{"formula": "Sc3SnB", "sg": "No. 221", "case": "at 6 GPa", "xc": "PET-OMat-S (machine-learned potential)", "volume per atom [Å3/atom]": 18.9, "expt.": "Sc3SnB (Pm-3m) at ambient pressure: volume 19.10 Å³/atom (diffraction)"}